Computed values

[HSE06, on the structure from r²SCAN+U] Na2MgMnF6 [P21/c]: electronic permittivity = 1.98
[DFT-r2SCAN] LiCa2MgN2 [R3m]: volume = 17.0 Å³ per atom
[HSE06+D3] WMoSe2S2 [P-6m2]: volume = 17.8 Å³ per atom
[r²SCAN+rVV10] Cs2Te3 [Cmc21], (010) surface: surface energy = 0.25 J/m²
[the Boltzmann equation for a metal (r²SCAN, scaled by Ziman's formula, with PBEsol's spin-orbit correction)] Ta3W2Al [P4/mmm], spin-orbit: if heavy: phonon-limited resistivity at 77 K by Ziman's formula in r2SCAN, with any correction for spin-orbit coupling = 6.92 μΩ cm
[r²SCAN+U] Zn3MnO4 [Pmn21]: density = 5.35 g/cm³, energy above competing phases = 12 meV/atom
[Boltzmann equation in r²SCAN+rVV10] α-germanium telluride, temperature: 300: mean lattice thermal conductivity at 300 K by the Boltzmann equation in r2SCAN = 3.96 W/(m K), lattice thermal conductivity in its worst direction at 300 K by the Boltzmann equation in r2SCAN = 2.73 W/(m K), ratio of the best direction's lattice thermal conductivity to the worst's at 300 K by the Boltzmann equation in r2SCAN = 1.68, mean width of the phonons, as a share of their frequency, at 300 K by the Boltzmann equation in r2SCAN = 1.59 %, share of the lattice thermal conductivity that is tunnelling between modes at 300 K by the Boltzmann equation in r2SCAN = 1.70 % [measured: thermal conductivity = 3 W/(m K) (1e+21 carriers per cm³, 300 K, lattice part, pristine, p-type)]
[DFT-r2SCAN] LiErHg2 [Fm-3m]: bulk modulus = 63 GPa
[DFT-r2SCAN] PdPtS2 [Pmna]: volume = 18.8 Å³ per atom
[r²SCAN+U] Cs5NiO2(O2)2 [P-1]: density = 4.56 g/cm³, energy above competing phases = 12 meV/atom
[DFT-r2SCAN] BeSiP2 [Pca21]: electronic permittivity = 8.78, lowest optical vibration at Γ = 110 cm⁻¹, highest vibration at Γ, with the longitudinal shift = 613 cm⁻¹, mean frequency of the polar vibrations = 462 cm⁻¹
[the Hubbard-I limit (on PBEsol, with multiplets scaled to measurement)] Pr2ZnSn4 [Pnma]: f ion's valence in the Hubbard-I limit = 3, energy to bring an electron from the filled bands into the f shell, in the Hubbard-I limit = 2.2 eV
[r²SCAN+rVV10] Rb3As9P2 [Pbcn] (remark: without LO-TO splitting): highest zone-center phonon frequency = 324 cm⁻¹
[DFT-r2SCAN] FeCo2Ni3Pt3 [C2]: volume = 12.5 Å³ per atom
[HSE06 with spin-orbit coupling where it matters, at 300 K] cubic zinc indium sulfide [Fd-3m]: density-of-states mass of the holes in HSE06 = 9.44 mₑ
[DFT-HSE06] scandium(III) sulfide [C2/m]: calculated band gap = 1.73 eV [measured: Sc2S3 (Fddd): band gap = 2.8 eV]
[Meep, on r²SCAN with the gap of HSE06] Ga4OSe5 [P3m1]: wire-grid extinction ratio at 248 nm = 50.6 dB, wire-grid transmittance at 248 nm = 41 %
[DFT-r2SCAN] Zr8Tc [R32]: net magnetic moment = 0.00 μB per atom
[DFT-r2SCAN] CaMnNH [P21/m]: density = 3.43 g/cm³, energy above competing phases = 37 meV/atom, cohesive energy = 3.82 eV/atom
[DFT-r2SCAN] Y2InB2 [P-6m2]: density = 5.78 g/cm³, energy above competing phases = 127 meV/atom, cohesive energy = 5.12 eV/atom, states at Fermi level = 0.65 per eV per atom
[DFT-r2SCAN] SrY5P2S4 [P-3m1]: least plasma energy over polarisations = 0.95 eV, ratio of the second-greatest to the greatest of the three principal plasma energies = 1, share of sunlight that a flat surface absorbs = 47 %, transmittance of daylight through a film 10 nm thick = 89 %, plasmonic quality −ε1/ε2 at 633 nm = 0.00, reflectance at 633 nm = 16 %
[DFT-r2SCAN] InGa2AlBi2Sb2 [Fmm2]: net magnetic moment = 0.00 μB per atom
[r²SCAN+rVV10] BaIrP(100) slab [P213]: work function = 2.37 eV
[DFT-HSE06] KTmO2 [P63/mmc]: volume = 15.4 Å³ per atom
[DFT-r2SCAN] Fe3Co2NiSi2 [R3m]: bulk modulus = 208 GPa
[DFT-r2SCAN] CsW3Br3Cl4 [R3]: net magnetic moment = 0.00 μB per atom
[G0W0@r²SCAN, before the exciton] C16H20B2N2 [P21/c]: calculated band gap by G0W0, before the exciton = 3.55 eV
[DFT-HSE06] AgRhS2 [R-3m]: calculated band gap = 1.69 eV
[DFT-r2SCAN] TiSi15C16(10-10) slab [P3m1] (remark: may be polar): surface energy = 2.94 J/m²
[DFT-HSE06] Ba2Pb [Fm-3m]: calculated band gap = 0.36 eV
[DFT-HSE06] Li2GeSe3 [Amm2]: calculated least direct gap = 1.53 eV, calculated band gap with spin-orbit coupling = 1.46 eV
[PBEsol with the coupling to phonons] YScZr2N4 [R-3m]: Sommerfeld coefficient γ = 6.30 mJ/(mol K²)